crystal	symmetry	case	functional	result	experiment
Hf(AsO4)Cl	C2/m	-	r²SCAN	volume per atom 13.9 Å³/atom	-
Sr2FeTiO6	R-3m	-	r2SCAN+U	calculated density 5.30 g/cm³; energy relative to competing phases 28 meV per atom	-
Zr4AlAs	I4mm	-	r²SCAN	total magnetic moment per atom 0.00 Bohr magnetons per atom	-
gadolinium sesquichloride	C2/m	-	r²SCAN	calculated density 5.09 g/cm³; energy relative to competing phases -20 meV per atom; cohesive energy (E_coh) 4.52 eV/atom	Gd2Cl3 (Cm): density = 5.21 g/cm³ (single crystal, X-ray density, X-ray diffraction)
Li7Si2	C2/m	-	PBE	volume per atom 15.1 Å³/atom	-
RbNaCu6S4	P-3m1	-	r²SCAN	total magnetic moment per atom 0.00 Bohr magnetons per atom	-
MnNi6Al	P4/mmm	-	PBEsol	largest local moment 2.90 μ_B; μ_0M_s 0.65 T; magnitude of the spin polarization at the Fermi level 29 %; energy change from FM to the most stable non-FM ordering 40 meV per magnetic atom	MnNi6Al (alloy, Pm-3m): saturation moment per atom = 0.4662 μB (vibrating sample magnetometer down to 4.2 K)
NaLiLu2O4	R-3m	-	HSE06	computed min. direct gap 5.88 eV; calculated density 7.43 g/cm³; energy relative to competing phases 46 meV per atom	-
schreibersite (Fe2NiP)	-	-	r²SCAN	largest local moment 2.66 μ_B; μ_0M_s 1.27 T; magnitude of the spin polarization at the Fermi level 38 %; energy change from FM to the most stable non-FM ordering 62 meV per magnetic atom	-
CsLiNb2O6	P-3	-	r2SCAN+rVV10	bulk elastic modulus 56 GPa	-
NiAs-type manganese bismuth	-	double counting: fixed, kelvin: 600	PBEsol+DMFT at 600 K with a fixed double counting	magnetic-ion share of the DMFT DOS at the gap edge where that share is smaller (0 if gapless or if a wide band sets the gap) 0.0 %	-
Cr2SI3	Ima2	-	r2SCAN+rVV10	calculated density 5.11 g/cm³; energy relative to competing phases 86 meV per atom; cohesive energy (E_coh) 3.14 eV/atom; N(EF) 0.41 per eV per atom	-
CsCdSb	P-6m2	-	HSEsol	computed min. direct gap 0.77 eV; calculated density 5.18 g/cm³	-
K2AgCuF6	P4/mbm	-	r²SCAN	calculated density 4.05 g/cm³; energy relative to competing phases 26 meV per atom; cohesive energy (E_coh) 3.59 eV/atom; N(EF) 0.23 per eV per atom	-
wurtzite chromium nitride	-	-	r²SCAN	formation energy -0.55 eV/atom	CrN (Fm-3m): formation enthalpy = -117.2 kJ/mol, or -0.6073 eV/atom (298 K)
TiVSi	P4/nmm	-	r²SCAN	total magnetic moment per atom 0.00 Bohr magnetons per atom	-
LiRuGe	Cmcm	-	r²SCAN	formation energy -0.32 eV/atom	-
NaScSi2O6 pyroxene	-	-	PBE	formation energy -2.89 eV/atom	-
Rb2MgW2O8	C2/m	-	r²SCAN	formation energy -2.46 eV/atom	-
Hg2WS2	P3m1	-	r2SCAN+rVV10	shear modulus of elasticity 19.6 GPa; modulus of elasticity in tension 51.5 GPa	-
ordered Bi2Te1.5Se1.5	R3m	start: r²SCAN	GW (G0W0 from r2SCAN)	computed energy band gap 0.67 eV	-
Cs3TeCl	P63/mmc	-	HSE06	computed min. direct gap 3.28 eV	-
cadmium pyroborate	P-1	-	r²SCAN	total magnetic moment per atom 0.00 Bohr magnetons per atom	-
RbBi2F7	C2/m	-	r2SCAN+rVV10	calculated density 7.24 g/cm³; energy relative to competing phases 45 meV per atom; cohesive energy (E_coh) 3.94 eV/atom	-
InPS4	I-4	-	r2SCAN+rVV10	formation energy -0.49 eV/atom	-
BeInI4	P222	-	r2SCAN+rVV10	formation energy -0.57 eV/atom	-
thiocyanogen	P21212	-	r2SCAN+D4	volume per atom 20.4 Å³/atom	-
VSi2O6	C2/m	-	r2SCAN+rVV10	formation energy -2.88 eV/atom	-
NaLi2BN2	I4/mmm	-	r²SCAN	volume per atom 10.4 Å³/atom	-
LiCaAlN2	P21/c	-	HSE06	computed energy band gap 4.01 eV	-
K6NiCrS6	Cm	-	r²SCAN	volume per atom 28.1 Å³/atom	-
LuPd2Ga	Fm-3m	-	PBE	formation energy -0.81 eV/atom	-